TaVO5 (Pnma): theory against experiment

Volume
- calculated, r²SCANh: 16.31 Å³/atom
- calculated, r²SCAN+rVV10: 16.34 Å³/atom
- calculated, PBE+U: 17.06 Å³/atom
- calculated, r2SCAN: 16.44 Å³/atom
- calculated, r²SCAN+D4: 16.37 Å³/atom
- calculated, PET-OMat-S+D3(BJ) (machine-learned potential): 16.88 Å³/atom
- calculated, r²SCAN+U: 16.45 Å³/atom
- calculated, PBEsol: 16.52 Å³/atom
- calculated, HSE06: 16.34 Å³/atom
- calculated, r²SCAN+U+rVV10: 16.35 Å³/atom
- measured: 16.19 Å³/atom (diffraction)